When substitutional Au on the Mg site in tetragonal MgBi2O6 [P42/mnm] (1 of 4 replaced) is calculated with CAM-B3LYP (remark: doubtful: the moment doesn't fit the electron count, so bands are partly filled on this k-mesh), the computed width of the largest electronic gap close to EF is 0.882 eV, the computed HOMO-LUMO energy gap ΔEHL is 0.000 eV, the net spin magnetization integrated over the cell is 1.25 μB and the largest on-site spin moment is 0.608 μB. In the lab, undoped MgBi2O6 (P42/mnm) shows an optical gap of 1.61 eV (diffuse reflectance).

When tetragonal Ba2MgS2I2 [I4/mmm] is calculated with r2SCAN, the mean atomic volume is 32.2 A^3/atom.

When the (010) surface plane of triclinic CuNbO3 [P-1] (4.5 Å slab) is calculated with r2SCAN, the E_vac − E_VBM is 5.57 eV.

When a neutral Sc antisite on the Sn site (5-fold site) in tetragonal Ba2ScPd4Sn3 [P-4m2] (calculated in a cell of 30 atoms) is calculated with optB88-vdW, the DOS within ~0.4 eV of EF is 0.649 states/eV per atom.

We ran vdW-DF-cx on orthorhombic SrCaSe2S2 [Pnc2] and found that its electron effective mass is 0.43 m₀.

We ran r2SCAN on substitutional I on the S site (site 3 of 4) in a sheet of WReS4 (1 of 24 replaced) (remark: doubtful: a missing or small moment may come from starting with too little spin, or none) and found that its vacuum work function is 5.67 eV.

When the neutral Li interstitial in rhombohedral Ca2AgO6I [R3] (30 atoms per supercell, pure elements as reference) is calculated with vdW-DF-cx (remark: doubtful: it includes the strain energy of another functional's geometry), the defect formation enthalpy ΔHf is -2.62 eV.

We ran PBEsol+DMFT on the (100) surface plane of tetragonal SrNiSiN [P4/nmm] (7.5 Å slab) and found that its largest lasting magnetic moment of any d shell in the paramagnetic regime is 0.000 μB, its maximum short-time (τ = 0) d-shell moment is 0.705 μB and its QP mass enhancement is 1.009.

We ran HSE06 on the (010) surface plane of orthorhombic BeCdSe2 [Pmc21] (13.9 Å slab) and found that its computed minimum direct energy gap is 2.656 eV.

We ran WC on substitutional Te on the N site (3-fold site) in monoclinic Si2CN4 [Pc] (1 of 16 replaced) and found that its net spin magnetization integrated over the cell is 1 μB and its largest on-site spin moment is 0.508 μB.

We ran MVS on cubic MgBeHg6S8 [F-43m] and found that its harmonic average of the effective mass of holes over crystal directions is 0.458 m₀.

When the (001) surface plane of tetragonal SrH4N2 [I41/amd] (5.5 Å slab) is calculated with HSE06, the height difference between the highest and lowest nuclei in the film is 3.737 Å and the closest atom–atom distance is 1.021 Å.

When the (100) surface plane of tetragonal VGe2 [I4/mmm] (4.9 Å slab) is calculated with HSEsol (remark: doubtful: it includes the strain energy of another functional's geometry), the surface formation energy is 1.90 J m⁻².

When the (100) surface plane of ThCr2Si2-type NpFe2Ge2 (4.0 Å slab) is calculated with TM, the vacuum work function is 4.41 eV.

We ran HSE06 on the (110) surface plane of orthorhombic Ti3IrO [Cmcm] (11.4 Å slab) (remark: doubtful: it includes the strain energy of another functional's geometry) and found that its surface formation energy is 2.27 J m⁻².

We ran PET-OMat-S (machine-learned potential) on a neutral C vacancy (next to 1 Nb, 3 Ta and 2 V) in tetragonal VTa2NbC4 [I-4m2] (32 atoms per supercell, pure elements as reference) and found that its defect formation enthalpy ΔHf is -0.15 eV.

When the (001) surface plane of ullmannite-type IrBiSe (6.3 Å slab) is calculated with PBEsol, the surface formation energy is 0.96 J m⁻².

We ran r2SCAN+D3(BJ)-ATM on the (101) surface plane of tetragonal Sr2YCu3O6 [P4/mmm] (10.7 Å slab) and found that its vacuum work function is 3.51 eV.

When a neutral Cl vacancy (site 3 of 3) in monoclinic TiCl3 [C2/c] (calculated in a cell of 32 atoms) is calculated with r2SCAN+D3(BJ) (remark: doubtful: the smearing may have much effect on the result), the computed HOMO-LUMO energy gap ΔEHL is 0.104 eV.

We ran optPBE-vdW on the (110) surface plane of tetragonal RhPt4Al5 [P4/m] (19.1 Å slab) (remark: doubtful: it includes the strain energy of another functional's geometry) and found that its surface formation energy is 1.60 J m⁻².

When the (110) surface plane of tetragonal Ti8Zn [I4/mmm] (12.2 Å slab) is calculated with WC (remark: doubtful: it includes the strain energy of another functional's geometry), the surface formation energy is 2.08 J m⁻².

We ran PBEsol on tetragonal Au5Cu4 [I4/mmm] and found that its DOS within ~0.4 eV of EF is 0.278 states/eV per atom.

We ran rVV10 on a neutral S vacancy (next to 1 Mo and 2 W) in monoclinic WMo3S2Se6 [Pm] (calculated in a cell of 24 atoms) and found that its computed width of the largest electronic gap close to EF is 0.318 eV and its computed HOMO-LUMO energy gap ΔEHL is 0.318 eV.

When monoclinic Cr3Mn3O8 [C2/m] is calculated with r2SCAN (remark: not the ground state), the unit cell dimension a is 10.38 Å, the unit-cell edge length b is 5.964 Å and the c-axis lattice parameter is 5.918 Å.

When substitutional B on the C site (next to 6 Nb) in trigonal TaNb2MoC2 [P3m1] (1 of 8 replaced) is calculated with HISS, the DOS within ~0.4 eV of EF is 0.243 states/eV per atom.

When the (010) surface of MgTe [Pmmn] (21.0 Å film) is calculated with BLYP, the electron affinity (EA) is 2.96 eV.

When Se substituting for N (next to 2 Nb and 4 Zr) in Zr2TiNb2N5 [I4mm] (1 in 25) is calculated with r2SCAN, the energy of substitution is 5.15 eV.

When a (100) thin film of Fe2Co3Ni2 (slab thickness of about 8 Å, indexed in the ordered cell, Fe atoms nearest the surface replaced with Mn) is calculated with HSEsol, the vacuum work function is 3.81 eV.

We ran PBEsol on PtSbSe [P213] and found that its unit cell dimension a is 6.332 Å, its ρ is 10.35 g cm⁻³, its mean distance to the closest neighbouring atom is 2.624 Å and its closest atom–atom distance is 2.614 Å. Experiment gives it a = 6.33 Å.

We ran HSE06 on tetragonal Sc2SbO2 [I4/mmm] and found that its DOS within ~0.4 eV of EF is 0.105 states/eV per atom.

When the (10-10) surface of Ba3FeSb2O6 [P-3m1] (10.0 Å film) is calculated with PBEsol (remark: not the ground state), the vacuum work function is 3.01 eV.

When Ti4InGeN2 [P-6m2] is calculated with r2SCAN, the DOS within ~0.4 eV of EF is 0.530 states/eV per atom.